crystal, space group, method, remark, result, experiment
B11 ZrAg, P4/nmm, r²SCAN+rVV10, -, mean atomic volume 20 Å3/atom, volume 19.85 Å³/atom (diffraction)
orthorhombic LuFeO3, Pnma, GGA-PBEsol, -, unit cell dimension a 5.552 Å; length of lattice vector b 7.482 Å; c-axis lattice parameter 5.132 Å, "a = 5.547, b = 7.565, c = 5.213 Å (diffraction, on the paper's own axes)"
fluorite CdF2, -, GGA-PBE, -, formation energy from the elements -2.2 eV per atom, formation enthalpy -164.9 kcal/mol (298 K)
Cd3As2, I41/acd, "PET-OMat (a learned potential that was trained on PBE), at its own relaxed structure and not DFT's", -, mean atomic volume 27 Å3/atom, "volume 25.36 Å³/atom (100 K, diffraction)"
Hg3AsS4Br, P63mc, SCAN, -, formation energy from the elements -0.3 eV per atom, -
CeVO4, I41/amd, PBE0, -, spin magnetic moment of Ce 0.95 Bohr magnetons, -
ReCl3, R-3m, r²SCAN+rVV10, -, mean atomic volume 25 Å3/atom, volume 26.13 Å³/atom (diffraction)
AlB2-type MnB2, -, optB88-vdW, -, spin magnetic moment of Mn 2.26 Bohr magnetons, "ordered moment 2.6 μB (powder, for Mn, neutron diffraction)"
CuSe3Br, Pmna, HSE, -, G_iso 9.64 GPa; polycrystalline elastic modulus E 24.5 GPa; polycrystalline Poisson's ratio ν 0.271; c11 64.4 GPa; c12 10.1 GPa; c13 16.0 GPa, -
cubic AlSb, -, r²SCAN, -, cohesive energy 3.34 eV per atom, "cohesive energy 694 kJ/mol (zincblende, 298 K, atomization enthalpy from thermochemical data)"
EuZnGeS4, Fddd, HSE, -, magnetization M 0.5 μB per atom, -
brunogeierite (Fe2GeO4), -, BEEF-vdW, -, unit cell dimension a 8.495 Å, "a = 8.414 Å (295 K, synchrotron X-ray powder diffraction)"
CeB4, P4/mbm, r²SCAN0, -, mean atomic volume 11 Å3/atom, volume 10.62 Å³/atom (diffraction)
hexagonal InGaO3, P63/mmc, vdW-DF2, -, mean atomic volume 13 Å3/atom, volume 11.42 Å³/atom (diffraction)
Y-124 (Ba2YCu4O8), -, BLYP, -, mean atomic volume 14 Å3/atom, volume 13.47 Å³/atom (diffraction)
FeSi-type CrSi, -, GGA-PBEsol, -, unit cell dimension a 4.550 Å, a = 4.62 Å (B20 (FeSi type))
Ta2NiS5, Cmcm, vdW-DF2, -, mean atomic volume 22 Å3/atom, -
Heusler Ni2VSn, Fm-3m, rev-vdW-DF2, -, spin magnetic moment of V 0.98 Bohr magnetons, -
FeGe(OH)6, P1, rev-vdW-DF2, -, formation energy from the elements -1.2 eV per atom, -
trigonal Te, P3121, RPBE, it relaxed far from the starting structure, unit cell dimension a 6.556 Å; c-axis lattice parameter 5.763 Å, "a = 4.456, c = 5.927 Å (A8, 298 K)"
La2MgTiO6, P21/c, HSE06+D3, -, formation energy from the elements -3.5 eV per atom, -
wolframite-type MgWO4, -, LDA, -, G_iso 72.2 GPa; polycrystalline elastic modulus E 188 GPa; polycrystalline Poisson's ratio ν 0.301; c11 233 GPa; c12 115 GPa; c13 111 GPa, -
CsBiGeS4, P21/c, r²SCAN, -, formation energy from the elements -0.8 eV per atom, -
Cu3Au-type HfRh3, -, HSEsol, -, mean atomic volume 15 Å3/atom, volume 14.96 Å³/atom (diffraction)